Computed values

rhombohedral V2Mn3Si [R-3m, rhombohedral]
functional: DFT-PBEsol
lowest zone-center optical phonon frequency (negative if imaginary): 139.0 1/cm

monoclinic AlB5P5As [Pm, monoclinic]
functional: DFT (LDA)
V/N: 12.9 A^3/atom

orthorhombic Al3GaN2AsSb [Pmm2, orthorhombic]
functional: DFT-HSE06
remark: doubtful: the cell and its end members may not have kept one structure
excess enthalpy over a mechanical mixture of Pmm2 Al4N2AsSb and Pmm2 Ga4N2AsSb: -103.0 meV atom⁻¹

orthorhombic InTeS [Cmcm, orthorhombic], at 3 GPa
functional: DFT-HSE06
lowest zone-center optical phonon frequency (negative if imaginary): -28.68 1/cm

hexagonal MoAl5 [P-62m, hexagonal]
functional: optB88-vdW
V/N: 15.8 A^3/atom
measured: MoAl5 (R-3c): volume 15.47 Å³/atom (diffraction)

cubic LiTiRhPb [F-43m, cubic], -0.5% uniaxial strain parallel to [001]
functional: DFT-r2SCAN
calculated energy gap: 1.16 eV

trigonal Al6PAs2Sb3 [P3m1, trigonal]
functional: DFT (LDA)
remark: doubtful: the gap is so narrow that the bands may be inverted
hole eff. mass (directional harmonic avg.): 0.249 m0

monoclinic Ti2Cr2C3 [C2/m, monoclinic]
functional: DFT-PBEsol
lowest zone-center optical phonon frequency (negative if imaginary): 217.3 1/cm

PtPdZn [I4mm]
functional: DFT-HSE06
formation energy: -0.56 eV/atom

antiperovskite Ca3NBi [Pm-3m, cubic], at 1 GPa
functional: PET-OMAD-S (machine-learned potential)
V/N: 22.4 A^3/atom
measured: Ca3NBi (Pm-3m) at ambient pressure: volume 23.36 Å³/atom (diffraction)

tetragonal Nb4W [I4/m, tetragonal]
functional: HSE12
remark: doubtful: the k-mesh, or the interpolation on it, may be too coarse
lowest zone-center optical phonon frequency (negative if imaginary): 146.4 1/cm

tetragonal RuPt [P4/mmm, tetragonal], [100]–[001] shear strain: +1.8%
functional: vdW-DF3-opt2
lowest zone-center optical phonon frequency (negative if imaginary): 157.6 1/cm

MgPd2Ga [P4/mmm]
functional: HSE12s
calculated energy gap: 0.00 eV

Y3PdAg2 [C2/m]
functional: r2SCAN+rVV10
density of electronic states g(E) within roughly 0.4 eV on either side of the Fermi level: 0.639 states/eV per atom

BaAuAs2 [Cmcm]
functional: DFT-r2SCAN
ρ_calc: 7.993 g/cm^3
average nearest-neighbour interatomic distance: 2.827 Å
lattice parameter a: 4.855 Å
unit-cell parameter b: 17.48 Å
c lattice constant: 4.742 Å
average distance from the Au site to its 5 nearest neighbors: 2.659 Å

trigonal ZrTi3C2S2 [P3m1, trigonal]
functional: optB88-vdW
density of electronic states g(E) within roughly 0.2 eV on either side of the Fermi level: 0.272 states/eV per atom